Computed values

1. NbMn3Ag2C [Fd-3m]: DFT-PBE atomic volume 14.5 A^3/atom
2. PtNi2Si6 [P-3m1]: SCAN atomic volume 13.9 A^3/atom
3. In2Hf2O7 [C2/m]: DFT (LDA) atomic volume 14.5 A^3/atom
4. ordered Ge0.25Si0.75C [Pmm2]: r2SCAN+D3(BJ) atomic volume 10.6 A^3/atom
5. Li4PbSe2I2 [P4/mmm]: DFT-PBE atomic volume 28.3 A^3/atom
6. ordered Mg0.5Zn0.5O [Pmn2_1]: WC atomic volume 11.9 A^3/atom
7. dhcp Al [P6_3/mmc], under 6 GPa: DFT-r2SCAN atomic volume 15.0 A^3/atom [measured: Al (Fm-3m) at ambient pressure: volume = 16.60 Å³/atom (diffraction)]
8. Ge3Si11 [R3m]: DFT-PBEsol atomic volume 20.6 A^3/atom
9. Ti2PdNiSi4 [Pm], under 3 GPa: DFT-r2SCAN atomic volume 13.8 A^3/atom
10. MgPb4SSe4 [I4mm]: MACE-MPA-0 (machine-learned potential) atomic volume 28.2 A^3/atom
11. RuAl2 [I4/mmm], under 4 GPa: DFT-PBE atomic volume 13.7 A^3/atom
12. ordered W0.5Mo0.5SSe [P-6m2]: DFT (LDA) atomic volume 18.1 A^3/atom
13. Sn2PbSi [Pmm2]: LAK atomic volume 34.8 A^3/atom
14. PbSnSeTe [P4/mmm], +3% uniaxial deformation along [100]: PET-MAD-S 1.6 (machine-learned potential) atomic volume 31.7 A^3/atom
15. ordered Ge0.25Si0.75 [P-4m2]: MACE-MPA-0 (machine-learned potential) atomic volume 21.1 A^3/atom
16. Ca3PbF8 [Cmmm]: DFT-PBE atomic volume 14.9 A^3/atom
17. layered perovskite Sr2MoO4, under 4 GPa: DFT-PBE atomic volume 14.1 A^3/atom
18. ordered Sc0.4In0.2Ga0.4N [Immm], under 6 GPa: DFT-PBEsol atomic volume 10.6 A^3/atom
19. MnFeCoNi5 [Pmm2], +2.4% biaxial strain in the (001) plane: DFT-PBEsol atomic volume 10.9 A^3/atom
20. Sc2Ge2O5 [P-3m1]: rVV10 atomic volume 13.3 A^3/atom
21. CuAu-type In0.5Ga0.5As: PET-OMat-S (machine-learned potential) atomic volume 26.7 A^3/atom
22. rutile TiO2, under biaxial strain of +1.5% in the (110) plane: GFN1-xTB (tight binding) atomic volume 9.5 A^3/atom [measured: unstrained TiO2 (P42/mnm): volume = 10.39 Å³/atom (300 K, diffraction)]
23. CuIn2Al3O8 [Cm], under biaxial strain of +0.8% in the (001) plane: SevenNet-l3i5 (machine-learned potential) atomic volume 11.5 A^3/atom
24. CuS [P6_3mc], under 12 GPa: DFT-PBEsol atomic volume 15.2 A^3/atom [measured: CuS (P63/mmc) at ambient pressure: volume = 16.97 Å³/atom (diffraction)]
25. CrB [Cmcm], under biaxial strain of +0.8% in the (001) plane: SevenNet-l3i5 (machine-learned potential) atomic volume 8.5 A^3/atom [measured: unstrained CrB (Cmcm): volume = 8.55 Å³/atom (diffraction)]
26. In2CeAs2 [P-3m1]: PET-OMat-S (machine-learned potential) atomic volume 26.8 A^3/atom
27. HfOS [P213]: MACE-MPA-0 (machine-learned potential) atomic volume 15.3 A^3/atom
28. B2 PdAl [Pm-3m], at 5 GPa: revPBE atomic volume 14.3 A^3/atom
29. tetragonal BaTiO3 [P4mm], +2.4% uniaxial deformation along [110]: rigid-ion Morse (force field) (remark: doubtful) atomic volume 13.0 A^3/atom [measured: unstrained BaTiO3 (P4mm): volume = 12.86 Å³/atom (diffraction)]
30. Al2CTe [R3m], -3% uniaxial strain along [1-100]: DFT-PBE atomic volume 19.3 A^3/atom
31. CoNi3Si8 [Pm-3m]: PET-OMat-S (machine-learned potential) atomic volume 13.1 A^3/atom
32. ZnSn3O4 [I4mm], +1% uniaxial strain along [001]: PBE+D3(BJ) atomic volume 17.2 A^3/atom